Calculated properties

α-lead(IV) oxide in Pbcn, No. 60 / GAM / volume 14.7 Å^3/atom; vs lab value: volume = 13.49 Å³/atom (diffraction)
BiPTe$_{2}$IBr in Pm, No. 6 / DFT-LDA / volume 31.0 Å^3/atom